zinc-blende HgSe in F-43m by Stillinger-Weber (force field) → shear modulus (Hill average) 18.81 GPa, Young's modulus (Hill average) 50.32 GPa, elastic constant C11 70.47 GPa, elastic constant C12 42.16 GPa, elastic constant C44 22.76 GPa, Poisson's ratio (Hill average) 0.338 [experimental value: shear modulus = 14.8 GPa (isotropic average of measured elastic constants), C11 = 69 GPa (0 K, 10 MHz ultrasonic pulse-echo), C12 = 44 GPa (300 K), C44 = 22 GPa (cubic), Poisson's ratio = 0.361 (isotropic average of measured elastic constants)]
TaSnSi8C10 in Pm by MACE-MPA-0 (machine-learned potential) → shear modulus (Hill average) 106.9 GPa, Young's modulus (Hill average) 269.8 GPa, highest zone-centre vibration of the computed cell 819.8 cm⁻¹, energy of mixing from SnSi4C5 and TaSi4C5 in the R3m structure 6.815 meV/atom
Ca2SeSO6 in Pmn21 by MACE-MPA-0 (machine-learned potential) → shear modulus (Hill average) 27.26 GPa, Young's modulus (Hill average) 71.48 GPa, highest zone-centre vibration of the computed cell 875.6 cm⁻¹, energy of mixing from CaSeO3 and CaSO3 in the Pnma structure 8.469 meV/atom, Poisson's ratio (Hill average) 0.311, longitudinal speed of sound in a polycrystal 5.528 km/s
LaScTa2O8 in No. 5 by DFT-LDA → shear modulus (Hill average) 55.25 GPa, Young's modulus (Hill average) 149.0 GPa, highest zone-centre vibration of the computed cell 805.5 cm⁻¹, Poisson's ratio (Hill average) 0.349, longitudinal speed of sound in a polycrystal 5.501 km/s, transverse speed of sound in a polycrystal 2.652 km/s
Cd3ZnS4 in No. 25 by Stillinger-Weber (force field) → shear modulus (Hill average) 35.79 GPa, Young's modulus (Hill average) 90.34 GPa
In4GaSb3P2 in No. 44 by PET-OMAD-S (machine-learned potential) → shear modulus (Hill average) 23.18 GPa, Young's modulus (Hill average) 60.29 GPa, highest zone-centre vibration of the computed cell 326.4 cm⁻¹, energy of mixing from In4GaP5 and In4GaSb5 in the Imm2 structure 20.03 meV/atom
Sn3Ge3N8 in No. 174 by DFT (PBE) → shear modulus (Hill average) 51.89 GPa, Young's modulus (Hill average) 132.8 GPa, elastic constant C11 162.4 GPa, elastic constant C12 80.43 GPa
Zn4SSeTe2 in No. 38 by DFT (PBE) → shear modulus (Hill average) 25.05 GPa, Young's modulus (Hill average) 64.60 GPa
Y2CSe in No. 166 by MACE-MPA-0 (machine-learned potential) → shear modulus (Hill average) 67.66 GPa, Young's modulus (Hill average) 165.8 GPa, elastic constant C11 188.8 GPa, elastic constant C12 56.32 GPa, elastic constant C13 56.24 GPa, elastic constant C33 189.5 GPa
Hg4Se3S in No. 215 by AM05 (remark: doubtful) → shear modulus (Hill average) 11.24 GPa, Young's modulus (Hill average) 31.42 GPa, Poisson's ratio (Hill average) 0.398, longitudinal speed of sound in a polycrystal 2.947 km/s, transverse speed of sound in a polycrystal 1.213 km/s, elastic Debye temperature 132.9 K
Fe2Co2PtNi7 in No. 25 by EAM (force field) → shear modulus (Hill average) 65.75 GPa, Young's modulus (Hill average) 175.0 GPa
Cd4TeSSe2 in Cm by DFT (PBE) → shear modulus (Hill average) 14.46 GPa, Young's modulus (Hill average) 39.05 GPa, highest zone-centre vibration of the computed cell 237.4 cm⁻¹, energy of mixing from Cd2SSe and Cd2TeSe in the Cm structure 12.48 meV/atom, Poisson's ratio (Hill average) 0.350, longitudinal speed of sound in a polycrystal 3.458 km/s